Experimentally, unstrained ZnTe (F-43m) has a volume of 28.08 Å³/atom (diffraction). Calculations on sphalerite ZnTe (biaxially strained by +1.6% in the (001) plane) with DFT (r2SCAN) yield a volume of 29.0 A^3/atom.

Experiment gives Pd (Fm-3m) a volume of 14.71 Å³/atom (diffraction). Calculations on Pd (space group Fm-3m) with DFT (LDA) yield a volume of 14.2 A^3/atom.

With DFT-PBEsol, we obtain for ordered Sn0.25Ge0.75S (space group Pm) (uniaxial strain ε = -0.5% along [100]) a volume of 20.6 A^3/atom.

Calculations on Nb2LiNaO6 (space group R3) with DFT-PBEsol yield a volume of 11.3 A^3/atom.

Calculations on MoWNb2S8 (space group Pmm2) (biaxially strained by +1% in the (010) plane) with GFN1-xTB (tight binding) (remark: doubtful: it relaxed to a cell whose proportions differ from the given one's by over 8%) yield a volume of 16.7 A^3/atom.

In the lab, TlCl (Pm-3m) shows a volume of 29.68 Å³/atom (diffraction). Calculations on TlCl (space group Fm-3m) with DFT-PBE yield a volume of 34.7 A^3/atom.

With SevenNet-l3i5 (machine-learned potential), we obtain for MnAs (space group Pnma) a volume of 14.4 A^3/atom.

Calculations on NbTaLi2O6 (space group P4/m) with DFT-PBEsol yield a volume of 11.3 A^3/atom.

With DFT (r2SCAN), we obtain for Ta3WC2 (space group P3m1) a volume of 13.5 A^3/atom.

With PBE+D3(BJ), we obtain for Al2B2N3P (space group P3m1) a volume of 9.7 A^3/atom.

With DFT-PBE, we obtain for ordered Ge0.5Si0.5O2 (space group P21) (biaxially strained by -1.2% in the (100) plane) a volume of 15.0 A^3/atom.

Measurements on unstrained AlPO4 (I-4) find a volume of 12.94 Å³/atom (diffraction). With DFT (LDA), we obtain for AlPO4 (space group I-4) (biaxially strained by -0.75% in the (001) plane) a volume of 14.3 A^3/atom.

Calculations on ordered Hf0.5Ti0.5Se2 (space group R-3m) (pressure: 6 GPa) with MACE-MPA-0 (machine-learned potential) yield a volume of 19.6 A^3/atom.

Calculations on ordered Ga0.75Al0.25N (space group Pm) (pressure: 4 GPa) with DFT-PBEsol yield a volume of 10.9 A^3/atom.

Calculations on Cr15Dy2Si2 (space group R-3m) with DFT-PBE yield a volume of 13.6 A^3/atom.

Calculations on Ti2PbSrO6 (space group P4/mmm) with MACE-MPA-0 (machine-learned potential) yield a volume of 12.4 A^3/atom.